Comparing methods with experiment: volume

Hf2Au (I4/mmm)
- calculated, DFT-LDA: 19.23 Å³/atom
- calculated, DFT (PBE): 20.54 Å³/atom
- calculated, HSE06 hybrid DFT: 20.31 Å³/atom
- calculated, r2SCAN meta-GGA: 20.29 Å³/atom
- calculated, vdW-DF-cx: 19.83 Å³/atom
- measured: 20.19 Å³/atom (diffraction)

Hg5O4Br2 (Ibam)
- calculated, r2SCAN meta-GGA: 19.99 Å³/atom
- measured: 19.63 Å³/atom (diffraction)
- measured: 19.32 Å³/atom (diffraction)

C28H18N4O2 (P-1)
- calculated, r²SCAN+rVV10: 10.21 Å³/atom
- measured: 11.07 Å³/atom (diffraction)

C5H6N4O3 (P21/c)
- calculated, r²SCAN+rVV10: 8.5 Å³/atom
- measured: 8.87 Å³/atom (120 K, diffraction)